First-principles data

Task: estimate the HSE06 result for Au2 Cl6 Ra1 [Immm].
Answer: density of electronic states g(E) within roughly 0.2 eV on either side of the Fermi level 0.099 states/eV per atom

Task: estimate the SevenNet-l3i5 (machine-learned potential) result for Ca1 F1 H1 O1 [R3m] ((0001) plane strained biaxially by +0.8%).
Answer: lowest zone-center optical phonon frequency (negative if imaginary) 221.0 cm⁻¹

Task: estimate the rVV10 result for Mo3 Se7 Ta1 Te1 [P3m1].
Answer: density of electronic states g(E) within roughly 0.4 eV on either side of the Fermi level 0.264 states/eV per atom, Voigt–Reuss–Hill shear modulus 28.35 GPa, aggregate Young's modulus Y (VRH) 71.18 GPa, c11 150.2 GPa, c12 42.53 GPa and c13 13.54 GPa

Task: estimate the MACE-MPA-0 (machine-learned potential) result for Fe1 Ti1 [Cmmm] (constrained to the MnFe lattice) (remark: without LO-TO splitting).
Answer: highest optical phonon frequency at Γ 390 cm⁻¹

Q: What does LDA give for B1 Mo2 P1 [P63/mmc]?
A: The atomic volume is 12.4 Å^3/atom.

Q: What does PET-OMat-S (machine-learned potential) give for KMnS2 [I-4m2] (remark: not the ground state; without LO-TO splitting)?
A: The highest optical phonon frequency at Γ is 311 cm⁻¹.

Q: What does HSEsol give for Cd1 Hg1 Mg1 Se3 [Cm]?
A: The calculated VBM–CBM gap is 1.41 eV.

Q: What does HSE06 give for L12 Pt3Ti [Pm-3m]?
A: The formation energy per atom is -1.01 eV per atom.

Task: estimate the r²SCAN result for tetragonal perovskite potassium niobium oxide (-3% [001] uniaxial strain) (remark: without LO-TO splitting).
Answer: highest optical phonon frequency at Γ 564 cm⁻¹
Measurements on unstrained KNbO3 (orthorhombic perovskite, Amm2) find a highest zone-centre phonon of 601 cm⁻¹ (ceramic, Raman).

Q: What does HSE06 give for half-Heusler ZrIrSb?
A: The calculated minimum direct band gap is 2.451 eV.
Experiment gives it a smallest direct gap of 1.9 eV (powder, diffuse reflectance).

Q: What does PET-OMat-S (machine-learned potential) give for N3 Ta1 V2 [R32] (remark: without LO-TO splitting)?
A: The highest optical phonon frequency at Γ is 659 cm⁻¹.

Q: What does r²SCAN give for Pd2 Te1 [P63/mmc]?
A: The formation energy per atom is -0.25 eV per atom.

Q: What does HSE06 give for tetragonal scheelite BiVO4 [I41/a] (-1% uniaxial strain along [001])?
A: The calculated minimum direct band gap is 3.347 eV.

Task: estimate the PET-OMat-S (machine-learned potential) result for Mo2WRu3Ni6 [C2/m] (-3.6% biaxial strain in the (001) plane).
Answer: lowest zone-center optical phonon frequency (negative if imaginary) 90.54 cm⁻¹

Q: What does LAK give for Al2 C2 Sr1 [P-3m1]?
A: The calculated VBM–CBM gap is 0.86 eV.

Task: estimate the BEEF-vdW result for C1 N2 Ta6 [P312].
Answer: calculated VBM–CBM gap 0.00 eV

Task: estimate the HSE06 result for ordered Zr0.5Ti0.5Zn2 [F-43m].
Answer: formation energy per atom -0.30 eV per atom

Q: What does MACE-MPA-0 (machine-learned potential) give for Mn1 Pb4 [Im-3m]?
A: The formation energy per atom is 0.28 eV per atom.

Q: What does MACE-MPA-0 (machine-learned potential) give for Cd2 Pb2 S3 Te1 [Pm]?
A: The lowest zone-center optical phonon frequency (negative if imaginary) is 26.08 cm⁻¹.

Task: estimate the GGA-PBEsol result for beta-calcium nitride.
Answer: atomic volume 17.7 Å^3/atom

Q: What does GGA-PBEsol give for Be1 Li2 Sb2 Zn1 [P-4m2] (remark: without LO-TO splitting)?
A: The highest optical phonon frequency at Γ is 416 cm⁻¹.

Q: What does LDA give for Au2 Cd1 F8 [C2/m]?
A: The formation energy per atom is -1.41 eV per atom.

Q: What does HSE06 give for Lu1 Mg1 N1 O1 [P4/mmm] (constrained to the LuFeNO lattice)?
A: The calculated VBM–CBM gap is 2.25 eV.

Task: estimate the r²SCAN result for titanium trialuminide [Pm-3m] (constrained to the TiRu3 lattice) (remark: without LO-TO splitting).
Answer: highest optical phonon frequency at Γ 424 cm⁻¹